Calculated properties

Experiment gives NaInSe2 (R-3m) a volume of 23.79 Å³/atom (diffraction). According to HSEsol, NaInSe₂ (I4/mcm) has an atomic volume of 25 A^3/atom. At the r²SCAN level, MgSiF6 (R-3) shows a density ρ of 3.09 g/cm³, a ΔE vs. competing phases of -60 meV/atom and an E_coh per atom of 5.07 eV/atom.